compound; symmetry; functional; average volume per atom [Å³ per atom]; experimental value
BiCl2F; Pnma; r2SCAN+rVV10; 22.1; -
LiInBr2; I-42d; DFT-r2SCAN; 29.7; -
Ca2BeI6; Cm; r2SCAN+rVV10; 37.3; -
ScRh3Ir2; P-3m1; DFT-r2SCAN; 14.5; -
HgIn2Te4; I-42m; r2SCAN+rVV10; 35.0; HgIn2Te4 (I-4): volume 33.81 Å³/atom (diffraction)
SrAgAl; P213; DFT-r2SCAN; 27.4; -
Hg3In2Se6; C2; optB86b-vdW; 29.3; -
alpha-cadmium diphosphide; -; HSE06+D3; 22.4; volume 23.07 Å³/atom (diffraction)
gallium germanium telluride; R-3m; r2SCAN+rVV10; 27.7; -
M'-fergusonite holmium tantalate; -; DFT-r2SCAN; 12.1; -
Re3BeAlSi4; Cm; DFT-r2SCAN; 12.7; -
BaLa2S4; I-42d; r2SCAN+rVV10; 25.3; -
MgAl2As2; R-3m; DFT-HSE06; 21.4; -
LiOH·H2O; C2/m; r2SCAN+D4; 7.4; volume 7.59 Å³/atom (diffraction)
BaCuSi; P63/mmc; DFT-r2SCAN; 25.1; -
Pb2IBr2Cl; Pmn21; r2SCAN+rVV10; 30.6; -
NaTh2N3; Immm; r2SCAN+rVV10; 16.9; -
MoB2; P63/mmc; DFT-r2SCAN; 9.6; MoB2 (P6/mmm): volume 8.36 Å³/atom (diffraction)
LiAgO; Cmme; DFT-r2SCAN; 12.2; -
NaNb2O4Br3; Cmm2; rev-vdW-DF2; 21.7; -
Ba3SbF4; P4/mmm; r2SCAN+rVV10; 24.3; -
half-Heusler ZrCoBi; -; r2SCAN+rVV10; 19.5; -
LaPdSb; P63mc; r2SCAN+rVV10; 25.1; -
BN; P63mc; optB86b-vdW; 8.9; BN (F-43m): volume 5.91 Å³/atom (diffraction)